Computed values

coesite (silica) in #15 by r2SCAN -> formation energy -3.00 eV/atom; vs experimental value: formation enthalpy = -905 kJ/mol (coesite, 298 K)
BiCu2BS4 in I-4 by HSE06 -> calculated least direct gap 1.91 eV, calculated band gap with spin-orbit coupling 1.02 eV, density 5.16 g/cm³, energy above competing phases 119 meV/atom
Ac2O3 (actinium oxide) in #62 by r²SCAN+rVV10 -> volume 17.6 Å³/atom; vs experimental value: Ac2O3 (P-3m1): volume = 18.16 Å³/atom (diffraction)
Sr2YFe3O8 in #123 by r²SCAN+U -> net magnetic moment 0.00 μB/atom
Li2O (lithium oxide) in #136, (100) slab by r2SCAN -> surface energy 0.94 J/m2
RhSnCl5 in #4 by r2SCAN -> formation energy -1.00 eV/atom
YOCl (yttrium oxychloride) in #59 by HSE06 -> calculated least direct gap 6.59 eV, calculated band gap with spin-orbit coupling 6.58 eV
Hf5W3O19 in P-1 by r2SCAN -> volume 12.0 Å³/atom
Mn2TiSi4O12 in #2 by r²SCAN+U+rVV10 -> exfoliation energy 15.0 meV/Å²
Cd4BeS5 in #82 by r2SCAN -> bulk modulus 66 GPa
Ni3AuN in #221 by r2SCAN -> largest atomic moment 0.26 μB, magnetisation 0.18 T, size of the spin polarisation at Fermi level 43 %, lead of parallel spins over the best other order 6 meV per magnetic atom
anatase-type zirconium dioxide in #141 by r2SCAN -> mean surface energy of the equilibrium shape 1.02 J/m², share of the equilibrium shape on its main form of face 84 %, flatness of the equilibrium shape 1, elongation of the equilibrium shape 1.28, sphericity of the equilibrium shape 0.87, formation energy of a 5 nm particle -3.568 eV per atom; vs experimental value: ZrO2 (monoclinic, P21/c): mean surface energy = 3.4 J/m² (surface enthalpy, anhydrous surface, averaged over facets, calorimetry on nanoparticles)
LaPaB4C2 in #166 by r2SCAN -> net magnetic moment 0.00 μB/atom
Ti3Ag2Al4 in Cmmm by r2SCAN -> volume 16.2 Å³/atom
Ba6Mg19Al4 in #216 by BEEF-vdW -> formation energy -0.11 eV/atom
In3AlO6 in R3, (11-26) surface by r2SCAN (remark: may be polar) -> surface energy 1.53 J/m2